DFT results

In₃Ga₅P₈ (Fmm2) by revTPSS => calculated widest band gap in the vicinity of the Fermi level 1.300 eV, calculated ε(lowest unoccupied) − ε(highest occupied) 1.300 eV
SrY₂O₄ (strontium yttrium oxide) (Fd-3m) by LDA => mean atomic volume 15.9 A^3/atom; vs lab value: SrY2O4 (Pnma): volume = 14.58 Å³/atom (diffraction)